At the r²SCAN+rVV10 level, rhombohedral NaTl₂PuI₆ (space group No. 146) shows an E_form of -1.12 eV per atom.
According to r²SCAN+rVV10, monoclinic K₃SiTe₃ (space group No. 12) has an E_form of -0.97 eV per atom.
At the r²SCAN+U level, monoclinic CsVF₅ (space group No. 15) shows an E_form of -3.11 eV per atom.
At the r2SCAN level, monoclinic In₄Ge (space group No. 12) shows an E_form of 0.11 eV per atom.
At the r2SCAN level, tetragonal Sc₄Mg₃Ga (space group No. 123) shows an E_form of -0.20 eV per atom.
According to r2SCAN, cubic TiMoCrMn (space group No. 216) has an E_form of 0.04 eV per atom.
According to r²SCAN+U, orthorhombic PbCuHgO₄ (space group No. 74) has an E_form of -0.79 eV per atom.
According to r2SCAN, hexagonal La₃Mg₃IrIn₂ (space group No. 189) has an E_form of -0.54 eV per atom.
According to r2SCAN, Hf2Rh (space group Fd-3m) has an E_form of -0.64 eV per atom. When Hf2Rh (Fd-3m) is measured, the formation enthalpy is -201 kJ/mol (give or take 0.016).
According to r2SCAN, hexagonal Ta₂AuC (space group No. 194) has an E_form of -0.49 eV per atom.
At the r2SCAN level, hexagonal Sc₆Sn₂As (space group No. 189) shows an E_form of -0.79 eV per atom.
According to r²SCAN+rVV10, rhombohedral Ba₈Rh₃O (space group No. 166) has an E_form of -0.59 eV per atom.
At the r2SCAN level, orthorhombic Cs₂Be₃S₄ (space group No. 72) shows an E_form of -1.29 eV per atom.
According to r²SCAN+rVV10, monoclinic C₂H₆N₄S (space group No. 15) has an E_form of -0.22 eV per atom.
At the r2SCAN level, hexagonal Sc₂Ir₁₂P₇ (space group No. 174) shows an E_form of -0.68 eV per atom.
At the r2SCAN level, hexagonal AgAu₆Zn₆ (space group No. 191) shows an E_form of -0.15 eV per atom.